{"compound": "ScMnRh4Sb2", "space_group": "R-3m", "method": "DFT (r2SCAN)", "largest atomic moment [μB]": 3.94, "magnetisation [T]": 0.00, "size of the spin polarisation at Fermi level [%]": 0.0, "lead of parallel spins over the best other order [meV per magnetic atom]": -5}
{"compound": "K4Mn3FeTe8", "space_group": "C2", "method": "DFT (r2SCAN)", "largest atomic moment [μB]": 4.08, "magnetisation [T]": 0.15, "size of the spin polarisation at Fermi level [%]": 93, "lead of parallel spins over the best other order [meV per magnetic atom]": -21}
{"compound": "Y5Re2O12", "space_group": "C2/m", "method": "DFT (r2SCAN)", "largest atomic moment [μB]": 0.23, "magnetisation [T]": 0.00, "lead of parallel spins over the best other order [meV per magnetic atom]": -3}
{"compound": "K2MnSe2", "space_group": "No. 72", "method": "DFT (PBE)", "largest atomic moment [μB]": 3.92, "magnetisation [T]": 0.00, "lead of parallel spins over the best other order [meV per magnetic atom]": -250}
{"compound": "CsMnF4", "space_group": "No. 127", "method": "r2SCAN+U+rVV10", "largest atomic moment [μB]": 3.25, "magnetisation [T]": 0.00, "lead of parallel spins over the best other order [meV per magnetic atom]": -7, "measured": "CsMnF4 (P4/n): ordered moment 4 μB (for Mn, 2.2 K, neutron powder diffraction)"}
{"compound": "Mn3RhPt4", "space_group": "No. 65", "method": "DFT (r2SCAN)", "largest atomic moment [μB]": 4.01, "magnetisation [T]": 0.45, "size of the spin polarisation at Fermi level [%]": 15, "lead of parallel spins over the best other order [meV per magnetic atom]": -128}
{"compound": "Sr3MnN3H", "space_group": "P63/m", "method": "DFT (r2SCAN)", "remark": "the magnetic order is undecided", "largest atomic moment [μB]": 0.89, "magnetisation [T]": 0.09, "size of the spin polarisation at Fermi level [%]": 100, "lead of parallel spins over the best other order [meV per magnetic atom]": 3}
{"compound": "Cs2AgNiF6", "space_group": "No. 123", "method": "r2SCAN+U", "largest atomic moment [μB]": 1.71, "magnetisation [T]": 0.00, "lead of parallel spins over the best other order [meV per magnetic atom]": -28}
{"compound": "Mn3Al2Si3O12", "space_group": "No. 230", "method": "r2SCAN+U+rVV10", "largest atomic moment [μB]": 4.35, "magnetisation [T]": 0.00, "lead of parallel spins over the best other order [meV per magnetic atom]": -4}
{"compound": "ZrFeCo2", "space_group": "Fm-3m", "method": "DFT (r2SCAN)", "largest atomic moment [μB]": 3.26, "magnetisation [T]": 1.20, "size of the spin polarisation at Fermi level [%]": 30, "lead of parallel spins over the best other order [meV per magnetic atom]": 141}
{"compound": "KEuAu5Si3", "space_group": "No. 99", "method": "DFT (r2SCAN)", "largest atomic moment [μB]": 6.76, "magnetisation [T]": 0.00, "size of the spin polarisation at Fermi level [%]": 0.0, "lead of parallel spins over the best other order [meV per magnetic atom]": -4}
{"compound": "2H-CuCrO2", "method": "DFT (r2SCAN)", "largest atomic moment [μB]": 2.41, "magnetisation [T]": 0.00, "lead of parallel spins over the best other order [meV per magnetic atom]": -17, "measured": "CuCrO2 (R-3m): ordered moment 2.8 μB (for Cr, give or take 0.2, the largest moment of an elliptical helix, at 5 K, by neutron diffraction, on a single crystal)"}
{"compound": "spinel ZnCr2O4", "method": "DFT (r2SCAN)", "largest atomic moment [μB]": 2.40, "magnetisation [T]": 0.00, "lead of parallel spins over the best other order [meV per magnetic atom]": -38}
{"compound": "Li2SrOs2O7", "space_group": "No. 139", "method": "DFT (r2SCAN)", "largest atomic moment [μB]": 1.03, "magnetisation [T]": 0.00}
{"compound": "YFeI", "space_group": "P-3m1", "method": "DFT (r2SCAN)", "remark": "the magnetic order is undecided", "largest atomic moment [μB]": 1.85, "magnetisation [T]": 0.16, "size of the spin polarisation at Fermi level [%]": 65, "lead of parallel spins over the best other order [meV per magnetic atom]": 0.0}
{"compound": "TiVMn3", "space_group": "No. 129", "method": "DFT (PBE)", "largest atomic moment [μB]": 0.54, "magnetisation [T]": 0.08, "size of the spin polarisation at Fermi level [%]": 18, "lead of parallel spins over the best other order [meV per magnetic atom]": 2}
{"compound": "Sr2MnRuO6", "space_group": "No. 124", "method": "DFT (r2SCAN)", "largest atomic moment [μB]": 2.81, "magnetisation [T]": 0.10, "size of the spin polarisation at Fermi level [%]": 100, "lead of parallel spins over the best other order [meV per magnetic atom]": -42}
{"compound": "MnNb2S4", "space_group": "No. 58", "method": "r2SCAN+rVV10", "largest atomic moment [μB]": 4.10, "magnetisation [T]": 0.00, "lead of parallel spins over the best other order [meV per magnetic atom]": -77}
{"compound": "NaNiAsO4", "space_group": "No. 148", "method": "r2SCAN+U", "largest atomic moment [μB]": 1.71, "magnetisation [T]": 0.00, "lead of parallel spins over the best other order [meV per magnetic atom]": -4}
{"compound": "MgMnS2", "space_group": "No. 166", "method": "r2SCAN+rVV10", "largest atomic moment [μB]": 4.36, "magnetisation [T]": 0.00, "lead of parallel spins over the best other order [meV per magnetic atom]": -28}
{"compound": "Ti2Cu3", "space_group": "No. 129", "method": "DFT (r2SCAN)", "largest atomic moment [μB]": 0.42, "magnetisation [T]": 0.00, "size of the spin polarisation at Fermi level [%]": 0.0, "lead of parallel spins over the best other order [meV per magnetic atom]": -7}
{"compound": "mitscherlichite (K2CuCl4·2H2O)", "method": "r2SCAN+rVV10", "remark": "the magnetic order is undecided", "largest atomic moment [μB]": 0.67, "magnetisation [T]": 0.06}
{"compound": "Sr3MnTe4", "space_group": "No. 166", "method": "r2SCAN+rVV10", "largest atomic moment [μB]": 4.58, "magnetisation [T]": 0.00, "lead of parallel spins over the best other order [meV per magnetic atom]": -3}
{"compound": "Mn2Co5Sb", "space_group": "No. 123", "method": "DFT (r2SCAN)", "largest atomic moment [μB]": 3.60, "magnetisation [T]": 1.80, "size of the spin polarisation at Fermi level [%]": 4, "lead of parallel spins over the best other order [meV per magnetic atom]": 155}
{"compound": "CrSbSe", "space_group": "P213", "method": "DFT (PBE)", "largest atomic moment [μB]": 2.85, "magnetisation [T]": 0.54, "lead of parallel spins over the best other order [meV per magnetic atom]": 51}
{"compound": "UTa2Nb2", "space_group": "R-3m", "method": "DFT (r2SCAN)", "largest atomic moment [μB]": 1.31, "magnetisation [T]": 0.21, "size of the spin polarisation at Fermi level [%]": 20, "lead of parallel spins over the best other order [meV per magnetic atom]": 16}
{"compound": "LiCoPO4", "space_group": "Pna21", "method": "r2SCAN+U", "largest atomic moment [μB]": 2.53, "magnetisation [T]": 0.00, "lead of parallel spins over the best other order [meV per magnetic atom]": -2, "measured": "LiCoPO4 (olivine, Pnma): ordered moment 3.35 μB (for Co); LiCoPO4 (olivine, orthorhombic, Pnma): saturation moment per atom 0.5143 μB (along b, pulsed-field magnetization)"}
{"compound": "CoPd2H2", "space_group": "No. 139", "method": "DFT (PBE)", "largest atomic moment [μB]": 2.02, "magnetisation [T]": 0.00, "size of the spin polarisation at Fermi level [%]": 0.0, "lead of parallel spins over the best other order [meV per magnetic atom]": -9}
{"compound": "Na3Cd2IrO6", "space_group": "No. 12", "method": "DFT (PBE)", "largest atomic moment [μB]": 0.83, "magnetisation [T]": 0.00, "size of the spin polarisation at Fermi level [%]": 0.0, "lead of parallel spins over the best other order [meV per magnetic atom]": -10}
{"compound": "Cs7Fe2F11", "space_group": "No. 139", "method": "r2SCAN+U", "largest atomic moment [μB]": 3.45, "magnetisation [T]": 0.00, "lead of parallel spins over the best other order [meV per magnetic atom]": -5.7}
{"compound": "U2NiSb4", "space_group": "P-4m2", "method": "DFT (PBE)", "largest atomic moment [μB]": 2.01, "magnetisation [T]": 0.00, "size of the spin polarisation at Fermi level [%]": 0.0, "lead of parallel spins over the best other order [meV per magnetic atom]": -27}
{"compound": "Mn3FeSnAs", "space_group": "Pmm2", "method": "DFT (r2SCAN)", "largest atomic moment [μB]": 4.05, "magnetisation [T]": 0.69, "size of the spin polarisation at Fermi level [%]": 4, "lead of parallel spins over the best other order [meV per magnetic atom]": -58}